Calculated properties

| crystal | symmetry | system | experiment | theory | remark | result |
|---|---|---|---|---|---|---|
| InAuSb2 | P-4m2 | - | - | GGA-PBEsol | - | volume 31.5 Å³/atom |
| VAlCs<sub>4</sub>P<sub>4</sub> | I222 | - | - | GGA-PBEsol | doubtful: it includes the strain energy of another functional's geometry | formation energy -0.52 eV/atom |
| VOSe | Cmmm | -2.4% [100] uniaxial strain | - | GGA-PBEsol | - | calculated band gap 0.00 eV |
| GeSb2Te4 | - | sheet, +1% uniaxial strain in its plane, at right angles to a shortest lattice vector | - | GGA-PBEsol | - | calculated smallest direct gap 0.516 eV |
| antimony telluride | - | isolated sheet | - | DFT-LDA | doubtful | hole mass (harmonic mean over directions) 0.867 m_e |
| ReWTe<sub>4</sub> | P-6m2 | P = 0.5 GPa | - | DFT-LDA | - | magnetic moment 0.00 μB/atom |
| ScB<sub>4</sub>As<sub>5</sub> | R3m | - | - | GGA-PBEsol | - | lattice constant a 3.362 Å; lattice constant c 47.22 Å; density 4.989 g/cm³; mean distance to the nearest neighbour 2.125 Å |
| Zr<sub>3</sub>HfO<sub>8</sub> | C2/m | -4.5% [010] uniaxial strain | - | CHGNet 0.3.0 (machine-learned potential) | - | energy relative to the unstrained cell 23.96 meV/atom; uniaxial stress, positive in tension -13.00 GPa |
| WZ gallium arsenide | - | - | GaAs (F-43m): volume 22.59 Å³/atom (diffraction) | GGA-PBE | - | volume 24.0 Å³/atom |
| PtSnHfSe<sub>6</sub> | P3m1 | -1% [1-100] uniaxial strain | - | DFT-LDA | - | volume 22.7 Å³/atom |
| zinc indium sulfide | - | isolated sheet | - | PBE+D3 | - | calculated band gap 0.00 eV |
| fcc nickel | - | +1.5% shear, axes [110] and [001] | unstrained Ni (Fm-3m): saturation moment per atom 0.616 μB | GGA-PBE | - | magnetic moment 0.62 μB/atom |
| CuAu-ordered Ga<sub>2</sub>AsP | - | biaxially strained by +1% in the (001) plane | GaP0.5As0.5 (alloy, F-43m): smallest direct gap 2.04 eV (polycrystal, 1e+17 carriers per cm³, 300 K, electroreflectance) | PBE0@PBE | - | calculated smallest direct gap 2.087 eV |
| SnK<sub>4</sub>S<sub>4</sub> | P-43m | biaxially strained by +0.75% in the (001) plane | - | GGA-PBE | - | energy relative to the unstrained cell 0.294 meV/atom; mean in-plane stress, positive in tension 0.230 GPa |
| rock-salt calcium oxide | - | - | band gap 6.9 eV (rocksalt) | GW (G0W0@PBE) | - | calculated band gap 5.93 eV |
| Ga<sub>2</sub>InAlO<sub>6</sub> | P-3m1 | +1% biaxial (0001) strain at constant perpendicular cell length | - | GGA-PBEsol | - | electron effective mass 0.23 m_e |